formula	space group	system	theory	remark	result	experimental value
Zn₆SSe₂Te₃	P3m1	As(Se) center (site 2 of 2), 16.7% As substitution	GGA-PBEsol	-	computed widest band gap in the vicinity of the Fermi level 0.551 eV; computed energy separation between the highest filled and lowest empty states 0.000 eV	-
ordered InP₀.₁₂₅As₀.₇₅Sb₀.₁₂₅	Fmm2	-	HISS	-	computed widest band gap in the vicinity of the Fermi level 0.699 eV; computed energy separation between the highest filled and lowest empty states 0.699 eV	-
RbAgSiF6	P312	neutral He interstitial, 27-atom cell	HSEsol	-	computed widest band gap in the vicinity of the Fermi level 5.394 eV; computed energy separation between the highest filled and lowest empty states 5.394 eV	-
In₂Ga₅As₆Sb	R3m	Oᵢ (q = 0) center, 42 atoms/cell	PBEsol0	-	computed widest band gap in the vicinity of the Fermi level 0.982 eV; computed energy separation between the highest filled and lowest empty states 0.982 eV	-
Ge3Si5	I-42m	-	DSH	-	computed widest band gap in the vicinity of the Fermi level 1.044 eV; computed energy separation between the highest filled and lowest empty states 1.044 eV	-
YC₃O₆H₃	R3m	V(H) (q = 0) center, 26 atoms/cell	evGW0@r2SCAN	-	computed widest band gap in the vicinity of the Fermi level 5.242 eV; computed energy separation between the highest filled and lowest empty states 5.242 eV	-
InGa6P7	R3	neutral P-on-Ga antisite (site 1 of 2), 28-atom cell	HSE	-	computed widest band gap in the vicinity of the Fermi level 1.061 eV; computed energy separation between the highest filled and lowest empty states 0.746 eV	-
ordered W₀.₂₅Mo₀.₇₅S₁.₇₅Te₀.₂₅	Pm	Teᵢ (q = 0) center, 24 atoms/cell	SCAN+rVV10	doubtful: the cells may differ in a second way, such as a distortion that only some of them made, so their differences needn't come from the stated change	computed widest band gap in the vicinity of the Fermi level 0.337 eV; computed energy separation between the highest filled and lowest empty states 0.337 eV	-
Cs5H4Br	C2/m	-	r²SCAN	-	computed widest band gap in the vicinity of the Fermi level 3.263 eV; computed energy separation between the highest filled and lowest empty states 3.263 eV	-
MgAg2GeS4	Pmn21	-	GGA-PBEsol	-	computed widest band gap in the vicinity of the Fermi level 0.945 eV; computed energy separation between the highest filled and lowest empty states 0.945 eV	-
MgPbF6	R-3	Sn substituting for Pb, 1 in 4	GGA-PBEsol	-	computed widest band gap in the vicinity of the Fermi level 3.415 eV; computed energy separation between the highest filled and lowest empty states 3.415 eV	-
MgLaNO	Pca21	neutral Mg-on-La antisite, 32-atom cell	HSE	-	computed widest band gap in the vicinity of the Fermi level 2.182 eV; computed energy separation between the highest filled and lowest empty states 0.000 eV; highest spin moment of any atom 0.250 μ_B	-
Ga₃Al₃As₂Sb₄	Pm	-	HLE16	-	computed widest band gap in the vicinity of the Fermi level 0.514 eV; computed energy separation between the highest filled and lowest empty states 0.514 eV	-
GaAl7As4Sb4	R3	neutral Al interstitial, 32-atom cell	LAK	-	computed widest band gap in the vicinity of the Fermi level 0.418 eV; computed energy separation between the highest filled and lowest empty states 0.000 eV	-
Ba₂InO₃Br	P4/nmm	V(O) (q = 0) center (next to 2 In), 28 atoms/cell	DD-RSH-CAM	-	computed widest band gap in the vicinity of the Fermi level 2.507 eV; computed energy separation between the highest filled and lowest empty states 2.507 eV	-
geikielite (MgTiO3)	R-3	Ir substituting for Ti, 1 in 8	GW (G0W0 from r2SCAN)	-	computed widest band gap in the vicinity of the Fermi level 2.210 eV; computed energy separation between the highest filled and lowest empty states 1.576 eV	undoped MgTiO3 (geikielite, R-3): band gap 3.7 eV
rock-salt SnTe	Fm-3m	Si substituting for Sn, 1 in 16	HSE	doubtful: the cells may differ in a second way, such as a distortion that only some of them made, so their differences needn't come from the stated change	computed widest band gap in the vicinity of the Fermi level 0.464 eV; computed energy separation between the highest filled and lowest empty states 0.464 eV	undoped SnTe (NaCl type, Fm-3m): band gap 0.18 eV (300 K)
monoclinic LaTaO₄	-	C(O) center (site 3 of 4), 6.25% C substitution	r²SCAN	-	computed widest band gap in the vicinity of the Fermi level 1.328 eV; computed energy separation between the highest filled and lowest empty states 1.328 eV	-
monoclinic LaVO₄	-	Ir(V) center, 1 of 4 replaced	DD-r2SCANH	-	computed widest band gap in the vicinity of the Fermi level 3.635 eV; computed energy separation between the highest filled and lowest empty states 3.635 eV	undoped LaVO4 (monoclinic monazite, P21/c): band gap 3.5 eV (powder)
Ga₅AlN₅As	P3m1	-	HSE	-	computed widest band gap in the vicinity of the Fermi level 0.206 eV; computed energy separation between the highest filled and lowest empty states 0.206 eV	-
Ga₃BN₃P	P3m1	V(Ga) (q = 0) center (site 1 of 3), 32 atoms/cell	DFT-LDA	doubtful: the moment doesn't fit the electron count, so bands are partly filled on this k-mesh	computed widest band gap in the vicinity of the Fermi level 0.673 eV; computed energy separation between the highest filled and lowest empty states 0.000 eV	-
CsAsH	C2/m	V(H) (q = 0) center, 54 atoms/cell	DD-PBE0	doubtful	computed widest band gap in the vicinity of the Fermi level 1.283 eV; computed energy separation between the highest filled and lowest empty states 1.283 eV	-
RbICl	P1̄	Cs(Rb) center, 1 of 10 replaced	GGA-PBEsol	-	computed widest band gap in the vicinity of the Fermi level 1.942 eV; computed energy separation between the highest filled and lowest empty states 1.942 eV	-
ZrBr₂I₂	P1̄	-	HSE06+D3(BJ)	-	computed widest band gap in the vicinity of the Fermi level 3.034 eV; computed energy separation between the highest filled and lowest empty states 3.034 eV	-